Calculated properties

compound  space group  case  method  result  expt.
BaNb2O6  No. 55  -  DD-r²SCANH with spin-orbit coupling  calculated electronic band gap 4.8 eV  BaNb2O6 (C2221): band gap 3.77 eV (powder, diffuse reflectance)
In3AsS2  No. 31  -  HSE06 hybrid DFT  calculated electronic band gap 1.5 eV  -
Zn5Te4Se  No. 156  -  Boltzmann equation in r²SCAN  Wigner coherence term as a fraction of the total lattice thermal conductivity at 300 K (r2SCAN, Boltzmann transport) 2.05 %; κL anisotropy (max/min) at 300 K from the r²SCAN phonon BTE 1.36; minimum over directions of the r2SCAN lattice thermal conductivity (LTC) at 300 K 7.30 W/(m·K); mean relative spectral width of the phonon modes at 300 K from Boltzmann transport theory at the r²SCAN level 1.21 %; directionally averaged lattice thermal conductivity κL at 300 K from the r2SCAN phonon BTE 9.05 W/(m·K)  -
Sr2PBr  No. 166  -  r²SCAN+rVV10  average volume per atom 31 Å³/atom  -
Ti6VO12  No. 148  -  r2SCAN meta-GGA  average volume per atom 10 Å³/atom  -
Zr8C4N3  No. 12  -  r2SCAN meta-GGA  calculated density 6.73 g cm⁻³; formation energy ΔEcp relative to the most competing phases 21 meV atom⁻¹; cohesion energy 7.41 eV per atom; N(EF) 0.24 per eV per atom  -
Sc2GeS  No. 166  -  r2SCAN meta-GGA  net spin moment 0.0 Bohr magnetons per atom  -
Y4InN3  No. 194  (21-30) facet  r2SCAN meta-GGA  electron work function 2.5 eV  -